Simulation summary

r2SCAN predicts that Ti<sub>3</sub>WRu<sub>3</sub>Co in P4mm has an a of 3.048 Å, a c lattice constant of 12.25 Å, a crystal density of 10.06 g cm⁻³ and a mean distance to the closest neighbouring atom of 2.628 Å.

PBEsol predicts that Y<sub>2</sub>ScAlN<sub>4</sub> in C2/m (-1% uniaxial strain along [010]) has an a of 10.69 Å, a lattice constant b of 3.204 Å, a c lattice constant of 5.679 Å, a crystal density of 5.287 g cm⁻³, a mean distance to the closest neighbouring atom of 2.227 Å and a minimum distance from Y to its nearest neighbors of 2.329 Å.

r2SCAN gives CoSc<sub>2</sub>O in R-3m (-3% uniaxial strain along [0001]) an a of 3.133 Å, a c lattice constant of 18.87 Å, a crystal density of 5.119 g cm⁻³, a mean distance to the closest neighbouring atom of 2.330 Å, a minimum distance from Sc to its nearest neighbors of 2.256 Å and a longest Sc–neighbour distance in the first coordination sphere of 2.256 Å.

HSE06 gives Li<sub>10</sub>Zn<sub>4</sub>O<sub>9</sub> in P4<sub>2</sub>/nmc an a of 9.686 Å, a c lattice constant of 4.624 Å, a crystal density of 3.636 g cm⁻³, a mean distance to the closest neighbouring atom of 1.922 Å, a minimum distance from Zn to its nearest neighbors of 1.974 Å and a longest Zn–neighbour distance in the first coordination sphere of 2.001 Å.

HSE06 gives Cu<sub>2</sub>CdO<sub>4</sub> in I4<sub>1</sub>/a (+1.5% biaxial strain in the (001) plane) an a of 5.783 Å, a c lattice constant of 9.189 Å, a crystal density of 6.559 g cm⁻³, a mean distance to the closest neighbouring atom of 1.903 Å, a minimum distance from Cu to its nearest neighbors of 1.826 Å and a longest Cu–neighbour distance in the first coordination sphere of 1.827 Å.

r2SCAN predicts that Pd5NiGe4 in Pm (+0.75% uniaxial strain along [100]) has an a of 6.608 Å, a lattice constant b of 3.214 Å, a c lattice constant of 7.333 Å, a crystal density of 9.399 g cm⁻³, a mean distance to the closest neighbouring atom of 2.447 Å and a minimum distance from Pd to its nearest neighbors of 2.457 Å.

r2SCAN+D3(BJ) predicts that S in P2<sub>1</sub>/c has an a of 9.701 Å, a lattice constant b of 7.683 Å, a c lattice constant of 9.357 Å, a crystal density of 2.188 g cm⁻³, a mean distance to the closest neighbouring atom of 2.002 Å and a conventional-cell β of 102.4 deg. Experimentally, it has a = 9.68, b = 7.641, c = 9.409 Å (163 K, X-ray structure analysis, on the paper's own axes) and a density of 2 g/cm³ (monoclinic β).

PBEsol predicts that wurtzite CdO in P6<sub>3</sub>mc (-2% uniaxial strain along [11-20]) has an a of 3.641 Å, a c lattice constant of 5.723 Å, a crystal density of 6.588 g cm⁻³, a mean distance to the closest neighbouring atom of 2.185 Å, a minimum distance from O to its nearest neighbors of 2.185 Å and a longest O–neighbour distance in the first coordination sphere of 2.207 Å. When unstrained CdO (Fm-3m) is measured, the density is 8.15 g/cm³ (293 K, crystalline).

r2SCAN+rVV10 predicts that rhombohedral ordered Bi$_2$S$_{0.5}$Se$_{0.5}$Te$_2$ in R3m, No. 160 ([11$\bar{2}$0] axis strained uniaxially by -2%) has an a of 4.284 Å, a c lattice constant of 61.50 Å, a crystal density of 7.524 g cm⁻³, a mean distance to the closest neighbouring atom of 3.015 Å, a minimum distance from S to its nearest neighbors of 3.003 Å and a longest S–neighbour distance in the first coordination sphere of 3.033 Å.

r2SCAN gives Ba<sub>2</sub>VO<sub>3</sub>H in Immm an a of 3.882 Å, a lattice constant b of 4.015 Å, a c lattice constant of 13.40 Å, a crystal density of 5.956 g cm⁻³ and a mean distance to the closest neighbouring atom of 2.197 Å.

PBEsol gives MnAl<sub>3</sub> in P4<sub>2</sub>/mnm an a of 6.199 Å, a c lattice constant of 6.611 Å, a crystal density of 3.553 g cm⁻³, a mean distance to the closest neighbouring atom of 2.407 Å, a minimum distance from Mn to its nearest neighbors of 2.401 Å and a longest Mn–neighbour distance in the first coordination sphere of 2.486 Å. In the lab, MnAl3 (phase not stated) shows a density of 3.896 g/cm³ (X-ray).

HSE06+D3 gives thiourea (CH4N2S) in Pnma (at 8 GPa) an a of 6.355 Å, a lattice constant b of 7.797 Å, a c lattice constant of 5.164 Å, a crystal density of 1.976 g cm⁻³, a mean distance to the closest neighbouring atom of 1.135 Å and a minimum distance from C to its nearest neighbors of 1.320 Å. Measurements on CH4N2S (Pnma) find a = 7.657, b = 8.588, c = 5.485 Å (diffraction, on the paper's own axes).

r2SCAN gives Cr<sub>2</sub>GaC MAX phase an a of 2.846 Å, a c lattice constant of 12.41 Å, a crystal density of 7.084 g cm⁻³ and a mean distance to the closest neighbouring atom of 2.121 Å. As measured, it has a = 2.884, c = 12.605 Å (powder XRD) and a density of 6.81 g/cm³ (theoretical density from lattice parameters).

PBEsol predicts that NaCuSe in P6<sub>3</sub>/mmc has an a of 4.075 Å, a c lattice constant of 8.254 Å, a crystal density of 4.630 g cm⁻³ and a mean distance to the closest neighbouring atom of 2.612 Å.

HSE06 gives Ba3V2O8 in R-3m an a of 5.809 Å, a c lattice constant of 21.24 Å, a crystal density of 5.151 g cm⁻³, a mean distance to the closest neighbouring atom of 1.920 Å, a minimum distance from V to its nearest neighbors of 1.686 Å and a longest V–neighbour distance in the first coordination sphere of 1.709 Å. Measurements on it find a = 5.781, c = 21.289 Å (powder X-ray diffraction) and a density of 5.14 g/cm³.

r2SCAN predicts that Ba<sub>2</sub>Cr<sub>4</sub>As<sub>4</sub>N in Pmmm (no spin) has an a of 3.821 Å, a lattice constant b of 7.034 Å, a c lattice constant of 7.809 Å, a crystal density of 6.300 g cm⁻³ and a mean distance to the closest neighbouring atom of 2.385 Å.

r2SCAN predicts that Ba2AgAuIn in Imm2 (+2.4% uniaxial strain along [010]) has an a of 4.798 Å, a lattice constant b of 10.16 Å, a c lattice constant of 6.437 Å, a crystal density of 7.345 g cm⁻³, a mean distance to the closest neighbouring atom of 3.154 Å and a mean transverse strain ε<sub>trans</sub> of -0.744 %.

HSE06 gives Cs<sub>2</sub>KRbMg<sub>2</sub>Cd<sub>2</sub>Sb<sub>4</sub> in Fmm2 an a of 9.758 Å, a lattice constant b of 9.768 Å, a c lattice constant of 17.91 Å, a crystal density of 4.478 g cm⁻³, a mean distance to the closest neighbouring atom of 3.208 Å and a minimum distance from Rb to its nearest neighbors of 3.702 Å.

r2SCAN predicts that GeO<sub>2</sub> in I4/m has an a of 9.764 Å, a c lattice constant of 2.872 Å, a crystal density of 5.077 g cm⁻³ and a mean distance to the closest neighbouring atom of 1.878 Å. In the lab, GeO2 (phase not stated) shows a density of 4.228 g/cm³ (298 K).

HSE06+D3 gives ordered GaTe<sub>0.25</sub>S<sub>0.75</sub> in Pm an a of 6.414 Å, a lattice constant b of 3.726 Å, a c lattice constant of 8.463 Å, a crystal density of 4.263 g cm⁻³, a mean distance to the closest neighbouring atom of 2.379 Å and a conventional-cell β of 104.5 deg.

PBEsol gives D019 Fe<sub>3</sub>Ga an a of 5.096 Å, a c lattice constant of 4.115 Å, a crystal density of 8.513 g cm⁻³ and a mean distance to the closest neighbouring atom of 2.470 Å.

r2SCAN gives Y3InN2 in P63/mmc (at 12 GPa) an a of 3.399 Å, a c lattice constant of 20.73 Å, a crystal density of 6.557 g cm⁻³, a mean distance to the closest neighbouring atom of 2.489 Å, a minimum distance from N to its nearest neighbors of 2.333 Å and a longest N–neighbour distance in the first coordination sphere of 2.425 Å.

r2SCAN predicts that Ni<sub>3</sub>Ag<sub>3</sub>Sn<sub>2</sub> in P4mm (-1.2% biaxial strain in the (001) plane) has an a of 4.047 Å, a c lattice constant of 7.631 Å, a crystal density of 9.794 g cm⁻³, a mean distance to the closest neighbouring atom of 2.660 Å, a minimum distance from Ag to its nearest neighbors of 2.744 Å and a longest Ag–neighbour distance in the first coordination sphere of 3.106 Å.

r2SCAN predicts that Ti3Nb2C4 in C2/m (-3.6% biaxial strain in the (010) plane) has an a of 9.862 Å, a lattice constant b of 3.176 Å, a c lattice constant of 7.282 Å, a crystal density of 6.294 g cm⁻³, a mean distance to the closest neighbouring atom of 2.072 Å and a minimum distance from Nb to its nearest neighbors of 2.112 Å.

r2SCAN gives CrPd<sub>5</sub>Te in P4/mmm (at 16 GPa) an a of 3.854 Å, a c lattice constant of 7.295 Å, a crystal density of 10.91 g cm⁻³, a mean distance to the closest neighbouring atom of 2.631 Å, a minimum distance from Te to its nearest neighbors of 2.600 Å and a longest Te–neighbour distance in the first coordination sphere of 2.600 Å.

r2SCAN predicts that Hf<sub>4</sub>ZrRh in P4/mmm (+1% uniaxial strain along [001]) has an a of 3.211 Å, a c lattice constant of 12.05 Å, a crystal density of 12.13 g cm⁻³, a mean distance to the closest neighbouring atom of 2.964 Å, a minimum distance from Rh to its nearest neighbors of 2.807 Å and a longest Rh–neighbour distance in the first coordination sphere of 2.807 Å.

r2SCAN gives Ca<sub>3</sub>CoC<sub>4</sub> in C2/m an a of 15.19 Å, a lattice constant b of 3.587 Å, a c lattice constant of 4.614 Å, a crystal density of 3.088 g cm⁻³, a mean distance to the closest neighbouring atom of 1.835 Å and a conventional-cell β of 103.6 deg.

HSE06 gives CoAl<sub>2</sub>SO<sub>8</sub> in Cmmm (+1.6% biaxial strain in the (001) plane) an a of 5.958 Å, a lattice constant b of 6.330 Å, a c lattice constant of 5.446 Å, a crystal density of 4.414 g cm⁻³, a mean distance to the closest neighbouring atom of 1.722 Å and a minimum distance from Al to its nearest neighbors of 1.812 Å.

r2SCAN predicts that Pb<sub>2</sub>Sn<sub>2</sub>HgS<sub>5</sub> in Cm (Cm order with 14% unlike pairs) has an a of 7.345 Å, a lattice constant b of 4.200 Å, a c lattice constant of 16.77 Å, a crystal density of 6.504 g cm⁻³ and a mean distance to the closest neighbouring atom of 2.653 Å.

r2SCAN gives VNbCN in C2/m an a of 10.17 Å, a lattice constant b of 3.050 Å, a c lattice constant of 5.283 Å, a crystal density of 7.002 g cm⁻³, a mean distance to the closest neighbouring atom of 2.070 Å and a conventional-cell β of 100.4 deg.

r2SCAN+D3(BJ) predicts that C3H5AuFN in P21/m has an a of 4.216 Å, a lattice constant b of 5.854 Å, a c lattice constant of 9.222 Å, a crystal density of 3.964 g cm⁻³, a mean distance to the closest neighbouring atom of 1.254 Å and a conventional-cell β of 93.78 deg.

PBEsol gives Li<sub>2</sub>CdGe in Fm-3m an a of 6.342 Å, a crystal density of 5.179 g cm⁻³ and a mean distance to the closest neighbouring atom of 2.746 Å.